Task: estimate the HSE06 result for monoclinic HfO2.
Answer: calculated min. direct gap 5.77 eV
Measurements on it find a smallest direct gap of 5.61 eV (monoclinic, powder, 300 K, diffuse reflectance).

Task: estimate the HSE06 result for TlAg3CdTiO6 (P-6c2).
Answer: calculated min. direct gap 2.01 eV, bandgap calculated with spin–orbit coupling (SOC) 1.96 eV, density 7.36 g/cm^3 and formation energy with respect to competing phases 38 meV atom⁻¹

Task: estimate the HSE06 result for Li4Ca4Si2S5 (P-3m1).
Answer: calculated min. direct gap 2.33 eV

Q: What does HSE06+D3 give for CuAlSi2P4 (I-4)?
A: The calculated min. direct gap is 1.61 eV, the density is 3.14 g/cm^3 and the formation energy with respect to competing phases is -10 meV atom⁻¹.

Q: What does HSE06 give for Na5Au3Hf4O12 (P-62m)?
A: The calculated min. direct gap is 3.20 eV and the bandgap calculated with spin–orbit coupling (SOC) is 3.05 eV.

Q: What does HSE06 give for Rb2SnTe4 (P-1)?
A: The calculated min. direct gap is 1.53 eV.

Q: What does HSE06 give for YCu2ScTe2Se2 (P21/m)?
A: The calculated min. direct gap is 1.18 eV, the bandgap calculated with spin–orbit coupling (SOC) is 0.82 eV, the density is 5.69 g/cm^3 and the formation energy with respect to competing phases is 52 meV atom⁻¹.

Q: What does HSEsol give for Cs2Te (Pnma)?
A: The calculated min. direct gap is 2.56 eV, the bandgap calculated with spin–orbit coupling (SOC) is 2.40 eV, the density is 4.30 g/cm^3 and the formation energy with respect to competing phases is 8 meV atom⁻¹.
In experiments on it, the band gap is 3.3 eV and the density is 4.3 g/cm³ (pycnometric).

Task: estimate the HSE06 result for ordered Ag5Ga0.5Al2.5F14 (P4/m).
Answer: calculated min. direct gap 3.80 eV and bandgap calculated with spin–orbit coupling (SOC) 3.73 eV

Task: estimate the HSE06 result for Ag3In2(PO4)3 (Ia-3d).
Answer: calculated min. direct gap 3.60 eV, bandgap calculated with spin–orbit coupling (SOC) 3.53 eV, density 5.78 g/cm^3 and formation energy with respect to competing phases 40 meV atom⁻¹

Q: What does HSE06 give for AgMgBeAlTe4 (Pc)?
A: The calculated min. direct gap is 2.90 eV.

Q: What does r2SCAN give for BiNb3O9 (P21) (non-spin-polarized)?
A: The calculated min. direct gap is 3.01 eV.

Q: What does r2SCAN+rVV10 give for YInTe2 (P63/mmc)?
A: The calculated min. direct gap is 1.20 eV.

Task: estimate the r2SCAN result for LaMgBePN4 (P31).
Answer: calculated min. direct gap 3.28 eV and bandgap calculated with spin–orbit coupling (SOC) 3.20 eV

Task: estimate the HSE06 result for BeGa2SnAs4 (I-42m).
Answer: calculated min. direct gap 1.57 eV

Q: What does HSE06 give for Na2Mg5B4N8 (C222)?
A: The calculated min. direct gap is 3.88 eV.

Q: What does HSE06 give for Chevrel-phase MgMo3Se4 (P-1)?
A: The calculated min. direct gap is 2.05 eV and the bandgap calculated with spin–orbit coupling (SOC) is 1.90 eV.

Task: estimate the HSE06+D3 result for KSnP (R3m).
Answer: calculated min. direct gap 2.10 eV and density 3.75 g/cm^3

Task: estimate the HSE06 result for AgTi3Se6 (P-31m).
Answer: calculated min. direct gap 0.66 eV

Q: What does HSE06 give for La3CuS5 (Pnma)?
A: The calculated min. direct gap is 1.84 eV and the bandgap calculated with spin–orbit coupling (SOC) is 1.84 eV.

Task: estimate the HSE06 result for tetragonal scheelite BiVO4 (I41/a).
Answer: calculated min. direct gap 3.37 eV and bandgap calculated with spin–orbit coupling (SOC) 3.10 eV

Task: estimate the HSE06 result for Y2ThSiON4 (Fmm2).
Answer: calculated min. direct gap 2.66 eV and bandgap calculated with spin–orbit coupling (SOC) 2.67 eV

Q: What does HSE06 give for B1 AlN?
A: The calculated min. direct gap is 7.26 eV.
Experimentally, AlN (F-43m) has a smallest direct gap of 5.93 eV (film, spectroscopic ellipsometry).

Q: What does r2SCAN+U give for Hf2TiO6 (Pbcn)?
A: The calculated min. direct gap is 3.97 eV.